Computed values

PBEsol gives alpha-SnS (Pnma) (remark: doubtful: it relaxed to a cell whose proportions differ from the given one's by over 8%) a theoretical band gap of 0.57 eV. Experiment gives it a band gap of 1.05 eV (alpha-SnS, orthorhombic Pnma).
PBEsol predicts that Ti2MnCdC (I4/mmm) (on the lattice of Sc2MnCdC) has a theoretical band gap of 0.00 eV.
LDA gives CaPt₂GaPb (P4/nmm) (biaxially strained by -0.8% in the (001) plane) a theoretical band gap of 0.00 eV.
M08-SO predicts that Kr (Fm-3m) has a theoretical band gap of 9.91 eV. When Kr (solid) is measured, the band gap is 11.6 eV (ionization to conduction band bottom).
HSE06 predicts that Ba₄YSbS₈ (Cmmm) has a theoretical band gap of 1.27 eV.
r2SCAN predicts that Rb4HfSe4 (I-42m) (+2.25% biaxial strain in the (001) plane, other dimensions held) has a theoretical band gap of 2.49 eV.
HSEsol predicts that UGeS (P4/nmm) has a theoretical band gap of 0.00 eV.
evGW0@r²SCAN gives NaNbWO₆ (P-42₁m) a theoretical band gap of 4.16 eV.
DSH gives C₈H₈I₄ (P2₁/c) a theoretical band gap of 4.50 eV.
M08-SO gives InAsS (C2/m) (cell parameters taken from InSbS) a theoretical band gap of 2.88 eV.
DD-r²SCANH predicts that C₂H₆Hg (P2₁/c) (under 0.5 GPa) has a theoretical band gap of 6.80 eV.
vdW-DF2 predicts that 4H-Ge (sheared by +4.5% between the [11-20] and [1-100] axes) has a theoretical band gap of 0.00 eV.
PBEsol predicts that BiNiO₃ (Pm-3m) has a theoretical band gap of 0.00 eV. In the lab, BiNiO3 (triclinic distorted perovskite, P-1) shows a band gap of 1.1 eV (powder, soft X-ray emission and absorption).
HSE06 gives La₄Al₂O (I4/mmm) a theoretical band gap of 0.00 eV.
HSE06 gives Zr2Fe2Cu (C2/c) a theoretical band gap of 0.00 eV.
WC predicts that SrBiCuS₂Se (Cmcm) (cell parameters taken from SrYCuS₂Se) has a theoretical band gap of 1.45 eV.